Simulation summary

Formula  Space group  System  Method  Remark  Result  measured
planar-constrained hexagonal h-Al₀.₆₇Sc₀.₃₃N with 2.08% of the cations replaced by Lu  -  fully relaxed, single Al₃₁Sc₁₆LuN₄₈ SQS  GGA-PBEsol  not checked against measurements  lattice constant a 3.448 Å; lattice constant c 4.279 Å  -
wurtzite Al₀.₇₅Sc₀.₂₅N with 16.7% La on the cation sublattice  -  (0001) layer biaxially strained by +1%, one Al₂₈Sc₁₂La₈N₄₈ quasirandom cell, no configurational averaging  LDA  not checked against measurements  lattice constant a 3.373 Å; lattice constant c 5.071 Å  -
cubic AlNi  Pm3̄m  P = 4 GPa, hydrostatic and constant  r²SCAN  -  lattice constant a 2.840 Å  AlNi (CsCl type, Pm-3m) at ambient pressure: a = 2.88 Å (298 K)
polar orthorhombic (Pca21) ZrO2 with Ga on 3.12% of the cation sites, Sc on 3.12% of the cation sites and compensating vacancies on 1.56% of the O sites  -  stress-free, one quasi-random Zr30GaScO63 cell  GGA-PBEsol  not checked against measurements  lattice constant a 5.243 Å; lattice constant b 5.045 Å; lattice constant c 5.072 Å  -
layered hexagonal (held flat) AlN with In on 8.33% of the cation sites  -  clamped to the wurtzite phase's (0001) plane at -1% biaxial strain, one quasi-random Al44In4N48 cell  r2SCAN+rVV10  not checked against measurements  lattice constant a 3.107 Å; lattice constant c 4.590 Å  -
Sc-doped zinc-blende GaN (16.7% of cations replaced)  -  fully relaxed, single Ga₄₀Sc₈N₄₈ SQS  r²SCAN  -  lattice constant a 4.562 Å  -
planar-constrained hexagonal h-Al₀.₈₃Sc₀.₁₇N with 8.33% of the cations replaced by Gd  -  fully relaxed, single Al₃₆Sc₈Gd₄N₄₈ SQS  GGA-PBEsol  not checked against measurements  lattice constant a 3.428 Å; lattice constant c 4.324 Å  -
tetragonal AgPPd₅  P4/mmm  -  r²SCAN  -  lattice constant a 3.930 Å; lattice constant c 6.925 Å  -
wurtzite GaN with Zn on 16.7% of the cation sites and Nb on 8.33% of the cation sites  -  stress-free, one quasi-random Ga36Zn8Nb4N48 cell  GGA-PBEsol  not checked against measurements  lattice constant a 3.217 Å; lattice constant c 5.210 Å  -
Al₀.₇₅Sc₀.₂₅N:Hf with compensating cation vacancies, layered hexagonal with the layers fixed flat, cation-site fractions 6.25% Hf and 2.08% vacant  -  fully relaxed, single Al₃₂Sc₁₂Hf₃N₄₈ SQS  LDA  not checked against measurements  lattice constant a 3.404 Å; lattice constant c 4.246 Å  -
AlN with dual cation substitution by Mg (16.7%) and Ta (8.33%) in the layered-hexagonal (h-BN-type) phase, layers held planar  -  0% biaxial strain relative to the wurtzite phase's (0001) plane, one Al₃₆Mg₈Ta₄N₄₈ SQS cell  GGA-PBEsol  not checked against measurements  lattice constant a 3.189 Å; lattice constant c 4.426 Å  -
rock salt-type AlN:Mg,Hf (8.33% Mg, 8.33% Hf, relative to all cations)  -  fully relaxed, single Al₄₀Mg₄Hf₄N₄₈ SQS  r2SCAN+rVV10  not checked against measurements  lattice constant a 4.118 Å  -
Pca2₁ HfO₂ with Sc on 6.25% and Nb on 6.25% of the cation sites  -  fully relaxed, single Hf₂₈Sc₂Nb₂O₆₄ SQS  HSE  not checked against measurements  lattice constant a 5.239 Å; lattice constant b 5.020 Å; lattice constant c 5.052 Å  -
layered hexagonal (held flat) Al0.83Sc0.17N with Y on 2.08% of the cation sites  -  stress-free, one quasi-random Al39Sc8YN48 cell  r²SCAN  not checked against measurements  lattice constant a 3.380 Å; lattice constant c 4.240 Å  -
layered hexagonal (held flat) Al0.83Sc0.17N with Lu on 16.7% of the cation sites  -  stress-free, one quasi-random Al32Sc8Lu8N48 cell  r2SCAN+rVV10  not checked against measurements  lattice constant a 3.455 Å; lattice constant c 4.368 Å  -
orthorhombic P₃Pd₃Sr₂  Immm  lattice constants ordered as a < b < c  r²SCAN  -  lattice constant a 4.201 Å; lattice constant b 4.242 Å; lattice constant c 34.340 Å  a = 4.199, b = 4.212, c = 34.227 Å (diffraction, on the paper's own axes)
B2 ScCd  Pm-3m  -  GGA-PBEsol  -  lattice constant a 3.485 Å  a = 3.513 Å (CsCl type, 298 K)
planar-constrained hexagonal h-AlN with 25% of the cations replaced by Sc  -  fully relaxed, single Al₃₆Sc₁₂N₄₈ SQS  GGA-PBEsol  -  lattice constant a 3.401 Å; lattice constant c 4.241 Å  -
Mg-Ta codoped zincblende AlN with 33.3% and 16.7% of the cations replaced, respectively  -  fully relaxed, single Al₂₄Mg₁₆Ta₈N₄₈ SQS  GGA-PBEsol  not checked against measurements  lattice constant a 4.561 Å  -
La,Ti-codoped polar orthorhombic (Pca2_1) Hf₀.₅Zr₀.₅O₂ with La on 6.25% and Ti on 3.12% of the cation sites and compensating vacancies on 1.56% of the O sites  -  fully relaxed, single Zr₁₅Hf₁₄La₂TiO₆₃ SQS  HSE  not checked against measurements  lattice constant a 5.287 Å; lattice constant b 5.069 Å; lattice constant c 5.112 Å  -
Pt2Si  I4/mmm  -  RPBE  -  lattice constant a 3.990 Å; lattice constant c 6.052 Å  a = 3.948, c = 5.963 Å (diffraction)
rock salt-type GaN:Ca,Ta (33.3% Ca, 16.7% Ta, relative to all cations)  -  fully relaxed, single Ga₂₄Ca₁₆Ta₈N₄₈ SQS  LDA  not checked against measurements  lattice constant a 4.509 Å  -
Hf-substituted anatase TiO₂ (1 Hf on Ti sites per 8 formula units)  -  P4̄2m symmetry, no external stress, undistorted anatase cell axes, a ≤ b  r2SCAN+rVV10  not checked against measurements  lattice constant a 3.800 Å; lattice constant b 3.800 Å; lattice constant c 9.676 Å; volume per formula unit 34.92 Å³  -
w-Al₀.₇₅Sc₀.₂₅N:(Ca,O) with Ca substituting 2.08% of cations and O substituting 2.08% of anions  -  fully relaxed, single Al₃₅Sc₁₂CaN₄₇O SQS  r²SCAN  not checked against measurements  lattice constant a 3.234 Å; lattice constant c 5.025 Å  -